First-principles data

| Formula | Symmetry | Functional | Formation energy [eV/atom] | experiment |
|---|---|---|---|---|
| γ-CsPbI3 | Pnma | r²SCAN+D4 | -1.18 | formation enthalpy -538.9 kJ/mol (solution calorimetry in DMSO) |